{"formula": "Heusler SnRh₂Mn", "observed": "volume 15.27 Å³/atom (diffraction)", "xc": "DFT (PBEsol)", "average volume per atom [Å³ per atom]": 14.9}